{"compound": "Sr2WO4", "space_group": "Fmmm", "method": "HSE", "theoretical band gap [eV]": 0.0}
{"compound": "AgCuCdSiTe4", "space_group": "I-4", "system": "Ga substituting for Cd, 1 in 5", "method": "RS-DDH", "remark": "doubtful: the k-mesh, or the interpolation on it, may be too coarse", "theoretical widest gap in the density of states around EF [eV]": 0.287, "net magnetic moment of the simulation cell (spin only) [μB]": 1, "largest single-site spin moment (m_max) [μB]": 0.083}
{"compound": "Sr3Rh8B6", "space_group": "Fmmm", "system": "neutral Rh vacancy (site 2 of 3), 34-atom cell, from the pure elements", "method": "GGA-PBEsol", "defect formation energy [eV]": 3.0}
{"compound": "ScZrZn3", "system": "(010)-oriented film, thickness t ≈ 13 Å (ordered-cell indices), Er substitution at the outermost Sc sites", "method": "GGA-PBEsol", "average distance from each atom to its closest neighbor [Å]": 2.648, "thickness excluding van der Waals radii [Å]": 11.26, "distance from a substituted site to the nearest host atom in the film [Å]": 2.958}
{"compound": "rhombohedral Bi2Se3", "space_group": "R-3m", "system": "I_Se (3-fold site), sublattice concentration 1/21", "method": "BEEF-vdW", "remark": "doubtful: it includes the strain energy of another functional's geometry", "substitutional energy [eV]": 0.1}
{"compound": "Ge", "space_group": "P43212", "system": "Pb_Ge (site 1 of 2), sublattice concentration 1/48", "method": "HSE", "theoretical widest gap in the density of states around EF [eV]": 0.756, "theoretical energy separation between the highest filled and lowest empty states [eV]": 0.756}
{"compound": "Cu4ZnAl", "space_group": "C2/m", "method": "r²SCAN+D3(BJ)", "enthalpy of formation [eV atom⁻¹]": -0.1}
{"compound": "ScZr4In(010) slab", "space_group": "Cmmm", "system": "21.2 Å slab", "method": "optB86b-vdW", "density of states within about 0.2 eV of the Fermi energy [states/eV per atom]": 1.415}
{"compound": "CuAu-ordered CuInS2", "system": "Ti_In, sublattice concentration 1/8", "method": "GGA-PBEsol", "net magnetic moment of the simulation cell (spin only) [μB]": 0.926, "largest single-site spin moment (m_max) [μB]": 0.615}
{"compound": "TaFe2Al", "space_group": "P4/mmm", "system": "neutral V_Ta, 32 atoms per supercell, pure elements as reference", "method": "MACE-MPA-0 (machine-learned potential)", "defect formation energy [eV]": 3.4}
{"compound": "Sc3AuAl2", "space_group": "P4/mmm", "system": "(110) surface, 4.8 Å film", "method": "r²SCAN", "average distance from each atom to its closest neighbor [Å]": 2.823, "slab thickness between the outermost nuclei [Å]": 3.301, "separation of the closest pair of atoms [Å]": 2.747}
{"compound": "NaZnSeH", "space_group": "R-3m", "system": "Cu substituting for Zn, 1 in 8", "method": "r²SCAN+D3(BJ)-ATM", "net magnetic moment of the simulation cell (spin only) [μB]": 1, "largest single-site spin moment (m_max) [μB]": 0.332}
{"compound": "ZrSe2", "space_group": "P-6m2", "system": "ultrathin sheet, 1-layer slab", "method": "rev-vdW-DF2", "ionisation energy [eV]": 6.5, "experiment": "ZrSe2 (P-3m1): ionisation energy = 6.12 eV (single crystal, (001) face, photoemission)"}
{"compound": "Sn2PtS5Se", "system": "neutral V_Sn (next to 5 S and 1 Se) in a sheet, 27 atoms per supercell, pure elements as reference", "method": "r²SCAN+SOC", "remark": "doubtful: it includes the strain energy of another functional's geometry", "defect formation energy [eV]": 4.2}
{"compound": "TaNb5C3", "space_group": "R3", "system": "Ti_Ta, sublattice concentration 1/4", "method": "r²SCAN+SOC", "remark": "doubtful: it includes the strain energy of another functional's geometry", "substitutional energy [eV]": -0.1}
{"compound": "Zr2ZnAl", "system": "(010)-oriented film, ~8 Å thick, indexed on the ordered crystal's axes", "method": "r²SCAN", "density of states within about 0.2 eV of the Fermi energy [states/eV per atom]": 1.015}
{"compound": "PtAu", "space_group": "Cmmm", "system": "(100) surface, 9.7 Å film", "method": "HSEsol", "remark": "doubtful", "density of states within about 0.2 eV of the Fermi energy [states/eV per atom]": 0.421}
{"compound": "CdSnO3(11-20) slab", "space_group": "R3c", "system": "11.1 Å slab", "method": "GAM", "remark": "doubtful: it includes the strain energy of another functional's geometry", "specific surface energy [J/m2]": 0.9}
{"compound": "LiFeO3(100) slab", "space_group": "Pnna", "system": "4.8 Å slab", "method": "r²SCAN", "remark": "not the ground state; doubtful: the result may have an error that comes from the set-up or the analysis", "largest single-site spin moment (m_max) [μB]": 2.103}
{"compound": "In2Ga5Sb7", "space_group": "P1", "system": "neutral Li_i, 28 atoms per supercell, pure elements as reference", "method": "WC", "remark": "doubtful: it includes the strain energy of another functional's geometry", "defect formation energy [eV]": -0.3}
{"compound": "Nb2MoS5Se", "space_group": "Cm", "method": "HSE06+D3(BJ)", "density of states within about 0.4 eV of the Fermi energy [states/eV per atom]": 0.480}
{"compound": "Zr5Ti4Ir4(110) slab", "space_group": "I4/m", "system": "7.5 Å slab", "method": "HSE12", "vacuum work function [eV]": 3.3}
{"compound": "SrCrMn2F8(100) slab", "space_group": "Cmmm", "system": "3.5 Å slab", "method": "r²SCAN+rVV10", "remark": "not the ground state", "largest single-site spin moment (m_max) [μB]": 4.322}
{"compound": "NiGaF6(10-10) slab", "space_group": "R-3", "system": "7.1 Å slab", "method": "GGA-PBEsol", "largest single-site spin moment (m_max) [μB]": 1.927}